Calculated properties

- RbAsS2 (Cc): SevenNet-0 (machine-learned potential) shear modulus (VRH average) 4.07 GPa, modulus of elasticity (Hill average) 10.75 GPa, Poisson's ratio (Hill) 0.320, polycrystalline longitudinal sound velocity 2.400 km s⁻¹, polycrystalline shear wave velocity 1.236 km s⁻¹, elastic Debye temperature θD 126.0 K
- Ag4CuGaAs (P4/mmm): DFT (PBEsol) elastic constant C33 108.1 GPa, elastic constant C44 45.81 GPa, Poisson's ratio (Hill) 0.402, polycrystalline longitudinal sound velocity 3.820 km s⁻¹, polycrystalline shear wave velocity 1.545 km s⁻¹, elastic Debye temperature θD 202.8 K
- V4NiPd (Cmmm): WC density of electronic states g(E) within roughly 0.2 eV on either side of the Fermi level 1.039 states/eV per atom
- monoclinic Cu2GeS3 (Cc), under biaxial strain of +1.5% in the (001) plane: HSE06 hybrid DFT calculated Eg 1.31 eV [experiment: unstrained Cu2GeS3 (Cc): band gap 1.65 eV (powder, 295 K, quantum-efficiency edge)]
- AlBN2 (R3m), at 10 GPa: DFT (PBEsol) (remark: without LO-TO splitting) highest-frequency Γ mode without LO–TO splitting 1186 1/cm
- CaSnTe2 (R-3m): PET-MAD-S 1.6 (machine-learned potential) shear modulus (VRH average) 25.61 GPa, modulus of elasticity (Hill average) 63.02 GPa, elastic constant C11 68.49 GPa, elastic constant C12 17.98 GPa, elastic constant C13 28.02 GPa, elastic constant C33 66.11 GPa
- Nb3W2Mo4 (P-3m1): r2SCAN meta-GGA a 4.511 angstrom, unit-cell parameter c 8.353 angstrom, mass per unit volume 11.62 g/cm^3, mean nearest-neighbour distance 2.747 angstrom
- HfTiZnGa (I-4m2): PET-OMAD-S (machine-learned potential) shear modulus (VRH average) 53.13 GPa, modulus of elasticity (Hill average) 138.2 GPa, elastic constant C11 182.5 GPa, elastic constant C12 62.42 GPa, elastic constant C13 94.78 GPa, elastic constant C33 171.9 GPa
- SrRhSi6 (P4/mmm): DFT (PBEsol) lowest zone-centre optic mode frequency (negative when imaginary) 100.1 1/cm, phonon-induced electrical resistivity parallel to the basal plane at 300 K 11.33 μΩ cm, c-axis resistivity due to electron-phonon scattering at 300 K 81.90 μΩ cm, electron-phonon coupling constant λ 0.284, electronic MFP λe (T = 300 K) 15.55 nm
- BaIr2Ni (R-3m): MACE-MPA-0 (machine-learned potential) (remark: without LO-TO splitting) highest-frequency Γ mode without LO–TO splitting 190 1/cm
- RhAlBr6 (C2): SevenNet-0+D3(BJ) (machine-learned potential) incompressibility 15 GPa
- BeZn2CdS4 (P-42m): GW (G0W0@PBE) calculated min. direct gap 3.319 eV
- MgCdZn3S5 (R3m), -2% uniaxial strain along [1-100]: r2SCAN meta-GGA strain energy per atom 1.972 meV per atom, uniaxial stress (tension positive) -1.466 GPa
- Ag2ZnGeTe4 (I-4): r2SCAN+rVV10 (remark: doubtful: it includes the strain energy of another functional's geometry) formation energy from the elements -0.18 eV/atom
- HfGe (Fm-3m): r2SCAN meta-GGA incompressibility 124 GPa
- AlFeO3 (Amm2): optB88-vdW (remark: not the ground state) density of electronic states g(E) within roughly 0.2 eV on either side of the Fermi level 0.485 states/eV per atom, electron spin polarization in an energy window around EF -66.84 %, largest local spin magnetic moment μ_spin 2.867 μB
- InGaSe2 (P3m1), +4.5% shear strain between [11-20] and [0001]: HSE06+D3 calculated min. direct gap 1.335 eV, strain energy per atom 0.883 meV per atom, τ 0.212 GPa
- Mg4CuGa (I422), under biaxial strain of +1.5% in the (100) plane: r2SCAN meta-GGA (remark: without LO-TO splitting) highest-frequency Γ mode without LO–TO splitting 274 1/cm
- Ca3Ag2Al (P4/mmm): r2SCAN meta-GGA formation energy from the elements -0.26 eV/atom
- CaMg7 (P-6m2): DFT-LDA (remark: doubtful) mixing energy relative to Mg and Ca in the P63/mmc structure -2.457 meV per atom
- WRu2Ni (P4/mmm), ε = +2% along [001], all other strain components zero: PBEsol+DMFT long-time d-shell moment in the paramagnet (maximum over sites) 0.116 μB, largest instantaneous d-shell moment m_inst 1.536 μB, effective mass enhancement 1.225
- Hf2Si (I4/mcm), -1% uniaxial strain along [110]: r2SCAN meta-GGA (remark: without LO-TO splitting) highest-frequency Γ mode without LO–TO splitting 355 1/cm
- SrMg2S3 (P-3m1), in the unit cell of CaMg2S3: DFT-LDA calculated min. direct gap 2.861 eV
- CdSiN2 (I-42d): DFT (PBEsol) calculated Eg 1.80 eV